With LDA, we obtain for zincblende GaP (-0.5% biaxial strain in the (001) plane) a conduction-band effective mass of 0.31 mₑ. In the lab, unstrained GaP (zincblende, F-43m) shows an electron mass of 0.35 m_e (X minimum).
Calculations on Al4 Cu1 Rh1 [I422, no. 97] with PBEsol yield a ΔH$_{f}$ of -0.44 eV/atom.
With PBEsol, we obtain for zincite (ZnO) a conduction-band effective mass of 0.14 mₑ. As measured, it has an electron mass of 0.28 m_e (wurtzite, isotropic).
With PBEsol, we obtain for AlB2-type YB2 [P6/mmm] a Debye temperature from elastic constants of 800.7 K.
Calculations on In1 N2 Sc1 [P4/mmm, no. 123] with PET-OMat-S (machine-learned potential) yield a VRH shear modulus G of 111.2 GPa, a VRH Young's modulus of 275.9 GPa, a c$_{11}$ of 356.8 GPa, a c$_{12}$ of 66.42 GPa, a c$_{13}$ of 119.5 GPa and a c$_{33}$ of 271.6 GPa.
With r2SCAN, we obtain for antifluorite K$_{2}$Se [Fm$\bar{3}$m, no. 225] a volume per atom of 37.8 Å³ per atom. Experimentally, it has a volume of 37.69 Å³/atom (diffraction).
With PBE, we obtain for Cu4Br3Cl [P-43m] a directional harmonic mean hole mass ⟨1/m$_{h}$*⟩⁻¹ of 0.495 mₑ, a VRH shear modulus G of 11.88 GPa, a VRH Young's modulus of 32.67 GPa, a maximum zone-centre vibrational frequency of the computational cell of 195.4 cm^-1, a ΔE$_{mix}$ vs. F$\bar{4}$3m CuBr and F$\bar{4}$3m CuCl of 3.116 meV atom⁻¹ and a ν$_{H}$ of 0.375.
With PBEsol, we obtain for Ag1 Al1 Cu1 [P3m1, no. 156] (on the lattice of PtCuAl) a basal-plane resistivity scaling figure of merit (ρ$_{0λ}$) of 8.873 10⁻¹⁶ Ω m² and a c-axis resistivity–mean free path product of 8.778 10⁻¹⁶ Ω m².